Calculated properties

compound  space group  case  method  remark  result  expt.
ordered Sn$_{0.5}$Ge$_{0.5}$Si$_2$N$_4$  Pm  -  PBE  -  m$_e$* 0.42 m₀  -
ordered Mg$_{0.5}$Zn$_{0.5}$SiN$_2$  Pc  -  LDA  -  m$_e$* 0.35 m₀  -
Cr$_2$HfCN$_2$  I4/mmm  -  MACE-MPA-0 (machine-learned potential)  not the ground state  cell volume per atom 10.1 A^3/atom  -
Mn$_2$AlSb  P2$_1$  -  PBEsol  -  net magnetic moment μ 1.07 μB/atom  -
zinc-blende CdTe  F-43m  +0.5% uniaxial strain along [001]  r²SCAN  -  cell volume per atom 35.3 A^3/atom  unstrained CdTe (F-43m): volume = 34.01 Å³/atom (diffraction)
GeSc$_2$Te$_4$  Cmme  -  PBEsol  -  formation energy from the elements -0.81 eV per atom  -
ordered AlP$_{0.5}$Sb$_{0.5}$  P3m1  -  RPBE  -  cell volume per atom 25.9 A^3/atom  -
Ga$_5$AlP$_6$  P3m1  +1% biaxial strain in the (0001) plane  PBE  without LO-TO splitting  top zone-centre optical mode 436 1/cm  -